Task: estimate the PBEsol result for scandium zirconium tin nitride (ScZrSnN) (space group No. 187).
Answer: E_f -1.37 eV atom⁻¹

Task: estimate the r2SCAN+rVV10 result for zinc tungsten oxide (Zn₂WO₄) (space group No. 15).
Answer: cell volume per atom 13.2 Å3/atom

Q: What does GW (G0W0@PBE) give for CsBr₃ (cesium tribromide) (space group No. 2)?
A: The computed minimum direct band gap is 4.223 eV.

Task: estimate the HSE06 result for yttrium gold germanide (YAu₂Ge₂) (space group No. 139) (at 3 GPa).
Answer: lowest q = 0 optical phonon frequency ν_opt (minus sign if imaginary) 41.66 1/cm

Q: What does r²SCAN give for Br1 H3 K4 (space group No. 47)?
A: The average ε∞ is 2.528 and the mean long-wavelength refractive index is 1.590.

Q: What does HSE06 give for CoAuNi intermetallic (space group No. 107) (remark: doubtful: the cell isn't fully relaxed)?
A: The E_f is -0.02 eV atom⁻¹.

Task: estimate the DD-RSH-CAM result for bismuth gallium oxide (BiGaO₃) (space group No. 161).
Answer: computed bandgap energy 4.92 eV

Q: What does RPA@r2SCAN give for MgTa2C (space group R3m)?
A: The E_f is -0.34 eV atom⁻¹.

Q: What does HSE06 give for c-boron arsenide (+2.25% shear strain between [110] and [001])?
A: The computed bandgap energy is 1.75 eV.
When unstrained BAs (cubic (zinc blende), F-43m) is measured, the band gap is 1.82 eV (single crystal, 300 K, UV-visible absorption).

Task: estimate the HSE06 result for Cs1 F6 Rb1 Te1 (space group No. 143).
Answer: computed bandgap energy 6.22 eV

Q: What does WC give for B19 VPt?
A: The DOS within ~0.2 eV of EF is 0.990 states/eV per atom and the Fermi-surface average of vF is 3.131 10⁵ m/s.

Task: estimate the PBEsol result for MgYCu2 (space group P63/mmc).
Answer: bulk modulus B 78 GPa

Task: estimate the HSE12 result for barium vanadium oxide (Ba₂V₃O₉) (space group No. 4) (-0.5% biaxial strain in the (001) plane).
Answer: magnetization M 0.07 Bohr magnetons per atom

Q: What does r²SCAN give for Mg6Al2N (space group Fm-3m)?
A: The lowest q = 0 optical phonon frequency ν_opt (minus sign if imaginary) is 118.5 1/cm.

Task: estimate the GAM result for Au2 B1 In1 S4 (space group No. 82).
Answer: E_f -0.09 eV atom⁻¹

Task: estimate the PBEsol result for Al2 As1 In1 P2 (space group No. 44).
Answer: bulk modulus B 75 GPa

Q: What does r2SCAN+rVV10 give for Ge2 S2 Se1 Sn2 Te1 (space group No. 6)?
A: The cell volume per atom is 25.5 Å3/atom.

Task: estimate the HSE06 result for indium tantalum selenide (InTaSe₄) (space group No. 13) (remark: doubtful).
Answer: computed bandgap energy 0.25 eV

Q: What does LDA give for As2 Br1 C1 I1 Sr2 (space group No. 8) (remark: doubtful: it includes the strain energy of another functional's geometry)?
A: The E_f is -0.85 eV atom⁻¹.

Task: estimate the HSE06 result for C1 Ge1 Si8 (space group No. 160).
Answer: lowest q = 0 optical phonon frequency ν_opt (minus sign if imaginary) 74.58 1/cm

Task: estimate the HSE06 result for Mg₃BN₃ (magnesium boron nitride) (space group No. 123).
Answer: computed minimum direct band gap 1.594 eV

Q: What does PBEsol give for cesium beryllium phosphide (CsBeP) (space group No. 129)?
A: The elastic stiffness coefficient c13 is 3.92 GPa, the elastic stiffness coefficient c33 is 2.95 GPa, the elastic stiffness coefficient c44 is 4.99 GPa, the Voigt-Reuss-Hill Poisson ratio ν_VRH is 0.120, the speed of sound (longitudinal, polycrystalline) is 2.548 km s⁻¹ and the transverse elastic wave velocity in the polycrystal is 1.674 km s⁻¹.

Q: What does SOGGA11-X give for Br1 I1 In2 (space group No. 12)?
A: The computed bandgap energy is 0.43 eV.

Task: estimate the PBEsol result for CuSbAs2 (space group I-42d) (remark: without LO-TO splitting).
Answer: highest phonon wavenumber at q = 0 (without LO–TO splitting) 243 1/cm

Task: estimate the HSE06 result for SnGe (space group R-3m) (at 0.5 GPa).
Answer: computed bandgap energy 0.00 eV

Q: What does PBEsol give for V₂AlZn₅ intermetallic (space group No. 21) (remark: without LO-TO splitting)?
A: The highest phonon wavenumber at q = 0 (without LO–TO splitting) is 295 1/cm.

Q: What does WC give for TaAl (space group P4/nmm)?
A: The cell volume per atom is 17.1 Å3/atom.

Task: estimate the r²SCAN result for AcInSe2 (space group P21/m).
Answer: average Se-site bond length (first coordination sphere) 3.125 angstrom

Task: estimate the SevenNet-l3i5 (machine-learned potential) result for YNiAuZn intermetallic (space group No. 160).
Answer: cell volume per atom 18.6 Å3/atom

Q: What does HSE06 give for CaPd2PSb (space group I4mm) (remark: doubtful: it includes the strain energy of another functional's geometry)?
A: The E_f is -0.86 eV atom⁻¹.

Task: estimate the r²SCAN result for Ge1 Mg4 N8 Si3 (space group No. 1) (+1.2% uniaxial strain along [010]).
Answer: computed minimum direct band gap 4.634 eV

Task: estimate the SevenNet-l3i5 (machine-learned potential) result for beryllium zinc oxide (BeZnO₂) (space group No. 122).
Answer: cell volume per atom 9.3 Å3/atom